First-principles data

Q: What does DFT-r2SCAN give for LaMgPt2 in No. 166?
A: The shear modulus of elasticity is 35.9 GPa, the elastic modulus is 95.4 GPa, the Poisson's ratio is 0.33, the volumetric mass density is 10.7 g/cm³, the B is 93.5 GPa and the universal anisotropy index A^U is 0.26.

Q: What does DFT-r2SCAN give for AlB2-type MnB2 in No. 191?
A: The shear modulus of elasticity is 166 GPa, the elastic modulus is 388 GPa, the Poisson's ratio is 0.17, the volumetric mass density is 5.38 g/cm³, the B is 186 GPa and the universal anisotropy index A^U is 0.55.
Measurements on it find a density of 5.3 g/cm³ (hexagonal, 298 K) and a bulk modulus of 169.9 GPa (powder, X-ray diffraction in a diamond anvil cell).

Q: What does DFT-r2SCAN give for Ca2NiP2 in No. 12?
A: The shear modulus of elasticity is 46.1 GPa, the elastic modulus is 115 GPa, the Poisson's ratio is 0.25, the volumetric mass density is 3.40 g/cm³, the B is 74.7 GPa and the universal anisotropy index A^U is 0.43.

Task: estimate the DFT-r2SCAN result for Fe2CoAl in No. 47.
Answer: shear modulus of elasticity 72.8 GPa, elastic modulus 190 GPa, Poisson's ratio 0.30, volumetric mass density 6.96 g/cm³, B 161 GPa and universal anisotropy index A^U 5.4

Q: What does DFT-r2SCAN give for Fe2CoSi in P4mm?
A: The shear modulus of elasticity is 114 GPa, the elastic modulus is 290 GPa, the Poisson's ratio is 0.27, the volumetric mass density is 7.53 g/cm³, the B is 213 GPa and the universal anisotropy index A^U is 0.33.

Task: estimate the DFT-r2SCAN result for NiRhIr2 in I-4m2.
Answer: shear modulus of elasticity 162 GPa, elastic modulus 413 GPa, Poisson's ratio 0.27, volumetric mass density 17.1 g/cm³, B 303 GPa and universal anisotropy index A^U 0.37

Task: estimate the DFT-r2SCAN result for TiTaNb2Mo in No. 11.
Answer: shear modulus of elasticity 62.1 GPa, elastic modulus 167 GPa, Poisson's ratio 0.35, volumetric mass density 9.85 g/cm³, B 184 GPa and universal anisotropy index A^U 0.14

Task: estimate the DFT-r2SCAN result for AgCu2TeSe in No. 11.
Answer: shear modulus of elasticity 9.5 GPa, elastic modulus 26.4 GPa, Poisson's ratio 0.39, volumetric mass density 7.01 g/cm³, B 40.2 GPa and universal anisotropy index A^U 2.5

Q: What does DFT-r2SCAN give for Mg3(BO3)2 in No. 58?
A: The shear modulus of elasticity is 86.2 GPa, the elastic modulus is 213 GPa, the Poisson's ratio is 0.24, the volumetric mass density is 3.10 g/cm³, the B is 134 GPa and the universal anisotropy index A^U is 0.29.
Experiment gives it a density of 3.1 g/cm³ (kotoite).

Q: What does DFT-r2SCAN give for W2Mo5 in C2/m?
A: The shear modulus of elasticity is 137 GPa, the elastic modulus is 354 GPa, the Poisson's ratio is 0.29, the volumetric mass density is 12.8 g/cm³, the B is 286 GPa and the universal anisotropy index A^U is 0.16.

Task: estimate the DFT-r2SCAN result for Pt12In3Sn in P4/mmm.
Answer: shear modulus of elasticity 68.8 GPa, elastic modulus 187 GPa, Poisson's ratio 0.36, volumetric mass density 18 g/cm³, B 220 GPa and universal anisotropy index A^U 0.22

Q: What does r2SCAN+U give for BaCo(SeO4)2 in No. 148?
A: The shear modulus of elasticity is 31.2 GPa, the elastic modulus is 78.5 GPa, the Poisson's ratio is 0.26, the volumetric mass density is 4.85 g/cm³, the B is 51.9 GPa and the universal anisotropy index A^U is 0.99.

Q: What does DFT-r2SCAN give for ScZr5 in No. 38?
A: The shear modulus of elasticity is 43.8 GPa, the elastic modulus is 113 GPa, the Poisson's ratio is 0.28, the volumetric mass density is 5.88 g/cm³, the B is 87.3 GPa and the universal anisotropy index A^U is 0.09.

Q: What does DFT-r2SCAN give for Mn2FeAl3 in P4/mmm?
A: The shear modulus of elasticity is 79.7 GPa, the elastic modulus is 196 GPa, the Poisson's ratio is 0.23, the volumetric mass density is 5.15 g/cm³, the B is 119 GPa and the universal anisotropy index A^U is 1.8.

Task: estimate the DFT-r2SCAN result for Ni4AgIn in No. 216.
Answer: shear modulus of elasticity 56.7 GPa, elastic modulus 152 GPa, Poisson's ratio 0.34, volumetric mass density 9.66 g/cm³, B 161 GPa and universal anisotropy index A^U 0.09

Q: What does r2SCAN+rVV10 give for K2PdAs2 in No. 63?
A: The shear modulus of elasticity is 13.7 GPa, the elastic modulus is 35.0 GPa, the Poisson's ratio is 0.27, the volumetric mass density is 4.05 g/cm³, the B is 25.4 GPa and the universal anisotropy index A^U is 0.97.

Q: What does DFT-r2SCAN give for ScZr2FeCu2Al3 in Amm2?
A: The shear modulus of elasticity is 57.1 GPa, the elastic modulus is 147 GPa, the Poisson's ratio is 0.29, the volumetric mass density is 5.48 g/cm³, the B is 117 GPa and the universal anisotropy index A^U is 0.52.

Task: estimate the r2SCAN+rVV10 result for ordered CoSe0.5S0.5 in No. 3.
Answer: shear modulus of elasticity 23.7 GPa, elastic modulus 54.7 GPa, Poisson's ratio 0.15, volumetric mass density 5.42 g/cm³, B 23.0 GPa and universal anisotropy index A^U 1.8

Task: estimate the r2SCAN+U result for quadruple perovskite YCu3Mn4O12.
Answer: shear modulus of elasticity 108 GPa, elastic modulus 279 GPa, Poisson's ratio 0.29, volumetric mass density 6.01 g/cm³, B 220 GPa and universal anisotropy index A^U 0.01

Task: estimate the DFT-r2SCAN result for BaRhAgGe in No. 129.
Answer: shear modulus of elasticity 20.0 GPa, elastic modulus 53.3 GPa, Poisson's ratio 0.33, volumetric mass density 7.04 g/cm³, B 52.9 GPa and universal anisotropy index A^U 2.0

Q: What does DFT-r2SCAN give for TaPd6Sn in No. 123?
A: The shear modulus of elasticity is 75.0 GPa, the elastic modulus is 198 GPa, the Poisson's ratio is 0.32, the volumetric mass density is 12.5 g/cm³, the B is 188 GPa and the universal anisotropy index A^U is 0.24.

Task: estimate the DFT-r2SCAN result for NbSiAs in No. 129.
Answer: shear modulus of elasticity 103 GPa, elastic modulus 255 GPa, Poisson's ratio 0.23, volumetric mass density 6.69 g/cm³, B 160 GPa and universal anisotropy index A^U 0.27

Task: estimate the DFT-r2SCAN result for Ca8GaAl2 in No. 12.
Answer: shear modulus of elasticity 19.5 GPa, elastic modulus 47.5 GPa, Poisson's ratio 0.21, volumetric mass density 2.11 g/cm³, B 27.3 GPa and universal anisotropy index A^U 0.66

Task: estimate the DFT-r2SCAN result for ordered Ba0.5Sr0.5Si in No. 38.
Answer: shear modulus of elasticity 26.7 GPa, elastic modulus 65.5 GPa, Poisson's ratio 0.23, volumetric mass density 3.91 g/cm³, B 39.2 GPa and universal anisotropy index A^U 0.69